Simulation summary

crystal & symmetry & method & volume [Å³ per atom] & lab value \\
\hline
Ba2ZrRuO6 & Fm-3m & MACE-MPA-0 (machine-learned potential) & 14.3 & - \\
ZrTi3O8 & C222 & MACE-MPA-0 (machine-learned potential) & 12.6 & - \\
γ-MoC & P-6m2 & DFT-PBE & 10.4 & - \\
Li4Zn4AsP3 & P-43m & DFT-PBE & 16.3 & - \\
BiSbSe3 & R3m & PET-OMat-S+D3(BJ) (machine-learned potential) & 27.4 & - \\
AlSc2N3 & C2/m & DFT (LDA) & 10.0 & - \\
FeCo2 & P-3m1 & DFT-PBE & 11.3 & - \\
strontium zinc tungstate & Fm-3m & PET-OMAD-S+D3(BJ) (machine-learned potential) & 12.2 & volume 12.59 Å³/atom (diffraction) \\
CuAgO & Cmme & MACE-MPA-0 (machine-learned potential) & 15.8 & - \\
MgAlSi4 & P2/m & DFT-PBEsol & 18.1 & - \\
Sc4Fe3CoRh4 & P2/m & PET-OMat-S (machine-learned potential) & 15.4 & - \\
SnGeCSi5 & Cm & DFT (LDA) & 18.3 & - \\
ScAlSe3 & P3m1 & DFT (LDA) & 23.2 & - \\
VF4 & P21/c & PBE+D3(BJ) & 13.1 & volume 12.83 Å³/atom (diffraction) \\
Hf2MoWO10 & Cm & DFT-PBEsol & 13.5 & - \\
lanthanum copper oxyselenide & P4/nmm & DFT-PBEsol & 17.4 & volume 18.19 Å³/atom (diffraction) \\